DFT results

We ran r²SCAN+U on tetragonal CrO4Sc (I41/amd) and found that its formation energy is -2.6 eV per atom.
We ran r2SCAN on cubic Cs3H6In (Fm-3m) and found that its density is 3.95 g/cm³ and its cohesive energy is 2.02 eV/atom.
We ran GW (G0W0@r²SCAN) on orthorhombic ClInLa2S4 (Pbam) (start: r²SCAN) and found that its theoretical band gap is 2.5 eV.
We ran PBE on orthorhombic Cs3FS (Pnma) and found that its volume is 38 Å³ per atom.
When monoclinic AgAu5I6 (C2/m) is calculated with HSE06+D3, the theoretical least direct gap is 2.59 eV, the density is 8.21 g/cm³ and the energy above competing phases is 40 meV/atom.
Measurements on CuP2O6 (C2/c) find a volume of 11.86 Å³/atom (diffraction). We ran r2SCAN on CuP2O6 (I-42d) and found that its volume is 14 Å³ per atom.
When tetragonal Cl6Ni2O4Sr5 (I4/mmm) is calculated with r2SCAN, the largest atomic moment is 1.53 μB and the magnetisation is 0.00 T.
We ran r²SCAN+U on triclinic MgO6ScV2 (P1) and found that its density is 4.25 g/cm³ and its energy above competing phases is 47 meV/atom.